Computed values

TiCoSi (Pnma), (001) surface, 10.2 Å film | DFT-PBE | density of states within about 0.2 eV of the Fermi level 1.043 states/eV per atom
(110)-oriented MoGeSi surface (I4mm), 9.2 Å slab | DFT-r2SCAN | density of states within about 0.2 eV of the Fermi level 0.477 states/eV per atom
(11-20)-oriented NbTaN surface (P3m1), 6.2 Å slab | DFT-PBEsol | density of states within about 0.2 eV of the Fermi level 0.726 states/eV per atom
(010)-oriented B2NAs surface (C2/m), 3.9 Å slab | DFT-r2SCAN | density of states within about 0.2 eV of the Fermi level 0.197 states/eV per atom
(001)-oriented fcc Pd surface, 7.7 Å slab | LDA+SOC | density of states within about 0.2 eV of the Fermi level 2.047 states/eV per atom
(110)-oriented MoW2 surface (Cmme), 6.4 Å slab | DFT-PBE | density of states within about 0.2 eV of the Fermi level 0.988 states/eV per atom
Bi2Te3-type In2Te3 (R-3m), sheet, 2 layers | DFT (LDA) | density of states within about 0.2 eV of the Fermi level 0.390 states/eV per atom
CoSi2, (111) slab, ~12 Å thick, outermost Si replaced by Ti | DFT-PBE (remark: doubtful) | density of states within about 0.2 eV of the Fermi level 0.791 states/eV per atom
(110)-oriented Mo3W2Ta2 surface (C2/m), 8.7 Å slab | DFT-PBEsol | density of states within about 0.2 eV of the Fermi level 0.765 states/eV per atom
PtMn (P4/mmm) | DFT-r2SCAN (remark: not the ground state) | density of states within about 0.2 eV of the Fermi level 0.231 states/eV per atom | mean Fermi velocity 9.915 10⁵ m/s | spin polarisation near the Fermi level -3.22 % | largest spin moment on one atom 4.095 μB [experiment: ordered moment = 4.3 μB (powder, for Mn, 295 K, neutron diffraction)]
(010)-oriented VTiSi4 surface (Amm2), 7.0 Å slab | DFT-PBEsol | density of states within about 0.2 eV of the Fermi level 0.526 states/eV per atom
ordered W0.6Mo0.4 (Fmmm) | PW91 | density of states within about 0.2 eV of the Fermi level 0.524 states/eV per atom
(001)-oriented Ta3Ge4Si2 surface (C222), 20.0 Å slab | DFT-PBE | density of states within about 0.2 eV of the Fermi level 0.553 states/eV per atom
(10-11)-oriented GeP3 surface (R-3m), 15.4 Å slab | DFT-PBE | density of states within about 0.2 eV of the Fermi level 0.207 states/eV per atom
bcc Fe (Im-3m) | DFT-PBE | density of states within about 0.2 eV of the Fermi level 0.938 states/eV per atom | mean Fermi velocity 4.133 10⁵ m/s | spin polarisation near the Fermi level 46.80 % | largest spin moment on one atom 2.181 μB [experiment: ordered moment = 2.18 μB (for Fe, spin moment, 3d plus 4s, neutron diffraction)]
(001)-oriented NbTa2Si6 surface (C222), 13.2 Å slab | DFT-PBE | density of states within about 0.2 eV of the Fermi level 0.679 states/eV per atom